{"compound": "hexagonal BiK₃", "space_group": "P6₃/mmc, #194", "method": "r2SCAN+rVV10", "remark": "without LO-TO splitting", "top zone-centre optical mode [cm-1]": 130}
{"compound": "B₂Ge₂O₈Sr", "space_group": "Pnma, #62", "method": "r2SCAN", "remark": "without LO-TO splitting", "top zone-centre optical mode [cm-1]": 1116}
{"compound": "CoF₆Rb₃", "space_group": "C2/m, #12", "method": "r2SCAN+U", "remark": "without LO-TO splitting", "top zone-centre optical mode [cm-1]": 517}
{"compound": "ordered Cd₀.₇₅Zn₀.₂₅S", "space_group": "P-43m, #215", "method": "r2SCAN", "remark": "without LO-TO splitting", "top zone-centre optical mode [cm-1]": 299}
{"compound": "AuS₂Y", "space_group": "R-3m, #166", "method": "r2SCAN+rVV10", "remark": "has imaginary modes; without LO-TO splitting", "top zone-centre optical mode [cm-1]": 409}
{"compound": "Al₂₀ErV₂", "space_group": "Fd-3m, #227", "method": "r2SCAN", "remark": "without LO-TO splitting", "top zone-centre optical mode [cm-1]": 442}
{"compound": "BrEuI", "space_group": "Pnma, #62", "method": "r2SCAN+rVV10", "remark": "without LO-TO splitting", "top zone-centre optical mode [cm-1]": 133}
{"compound": "Ba₂SnTe₃", "space_group": "P-3m1, #164", "method": "r2SCAN+rVV10", "remark": "without LO-TO splitting", "top zone-centre optical mode [cm-1]": 130}
{"compound": "CdGe₂MgP₄", "space_group": "I-4, #82", "method": "r2SCAN", "remark": "without LO-TO splitting", "top zone-centre optical mode [cm-1]": 384}
{"compound": "Cu₆MoSe₈Ti", "space_group": "P-42m, #111", "method": "r2SCAN", "remark": "without LO-TO splitting", "top zone-centre optical mode [cm-1]": 345}
{"compound": "Bi₂InMnO₆", "space_group": "P1, #1", "method": "r2SCAN+U", "remark": "without LO-TO splitting", "top zone-centre optical mode [cm-1]": 653}
{"compound": "GeIrLa", "space_group": "I4₁md, #109", "method": "r2SCAN", "remark": "without LO-TO splitting", "top zone-centre optical mode [cm-1]": 245}
{"compound": "Ba2InIrO6", "space_group": "C2/m", "method": "r2SCAN", "remark": "has imaginary modes; without LO-TO splitting", "top zone-centre optical mode [cm-1]": 769}
{"compound": "CdK₂Pb", "space_group": "Cmcm, #63", "method": "r2SCAN", "remark": "without LO-TO splitting", "top zone-centre optical mode [cm-1]": 163}
{"compound": "Al₆Ca₄O₁₆W", "space_group": "I-4, #82", "method": "r2SCAN", "remark": "without LO-TO splitting", "top zone-centre optical mode [cm-1]": 969}
{"compound": "Bi14Mo5O36", "space_group": "C2", "method": "r2SCAN", "remark": "without LO-TO splitting", "top zone-centre optical mode [cm-1]": 899}
{"compound": "Br₆MgRbSc", "space_group": "P-31c, #163", "method": "r2SCAN+rVV10", "remark": "without LO-TO splitting", "top zone-centre optical mode [cm-1]": 320}
{"compound": "MnO₈P₂Sn", "space_group": "P2₁/m, #11", "method": "r2SCAN+U", "remark": "without LO-TO splitting", "top zone-centre optical mode [cm-1]": 1253}
{"compound": "In3CrS6", "space_group": "R3", "method": "r2SCAN", "remark": "without LO-TO splitting", "top zone-centre optical mode [cm-1]": 346}
{"compound": "GaN", "space_group": "P4₂/mnm, #136", "measured": "GaN (F-43m): highest zone-centre phonon 552 cm⁻¹", "method": "r2SCAN", "remark": "without LO-TO splitting", "top zone-centre optical mode [cm-1]": 751}
{"compound": "ReSTe", "space_group": "F-43m, #216", "method": "r2SCAN", "remark": "without LO-TO splitting", "top zone-centre optical mode [cm-1]": 449}
{"compound": "moganite (O₂Si)", "measured": "O2Si (rutile (stishovite), P42/mnm): highest zone-centre phonon 967 cm⁻¹ (Raman scattering)", "method": "r2SCAN", "remark": "without LO-TO splitting", "top zone-centre optical mode [cm-1]": 1199}
{"compound": "O₆Pd₂Sr₃", "space_group": "C2/c, #15", "method": "r2SCAN", "remark": "without LO-TO splitting", "top zone-centre optical mode [cm-1]": 579}
{"compound": "ordered Ba₃Sb₀.₅P₁.₅", "space_group": "P2₁/m, #11", "method": "r2SCAN+rVV10", "remark": "without LO-TO splitting", "top zone-centre optical mode [cm-1]": 244}
{"compound": "LiO₅SiTa", "space_group": "C2/c, #15", "method": "r2SCAN", "remark": "has imaginary modes; without LO-TO splitting", "top zone-centre optical mode [cm-1]": 1058}
{"compound": "L12 AgPt₃", "method": "r2SCAN", "remark": "without LO-TO splitting", "top zone-centre optical mode [cm-1]": 198}
{"compound": "Ca₅N₅V", "space_group": "Pbcm, #57", "method": "r2SCAN", "remark": "without LO-TO splitting", "top zone-centre optical mode [cm-1]": 819}
{"compound": "CuO₁₄S₂Te₂Y₂", "space_group": "P-1, #2", "method": "r2SCAN", "remark": "without LO-TO splitting", "top zone-centre optical mode [cm-1]": 1188}
{"compound": "CaO₆SrTi₂", "space_group": "Cmcm, #63", "method": "r2SCAN", "remark": "has imaginary modes; without LO-TO splitting", "top zone-centre optical mode [cm-1]": 823}
{"compound": "FeNi₂O₆Pd", "space_group": "R3, #146", "method": "r2SCAN+U", "remark": "without LO-TO splitting", "top zone-centre optical mode [cm-1]": 589}
{"compound": "BaCoF₆Sr", "space_group": "P-31c, #163", "method": "r2SCAN+U", "remark": "has imaginary modes; without LO-TO splitting", "top zone-centre optical mode [cm-1]": 420}
{"compound": "Mn₂O₆ScTa", "space_group": "P2₁/c, #14", "method": "r2SCAN+U", "remark": "has imaginary modes; without LO-TO splitting", "top zone-centre optical mode [cm-1]": 789}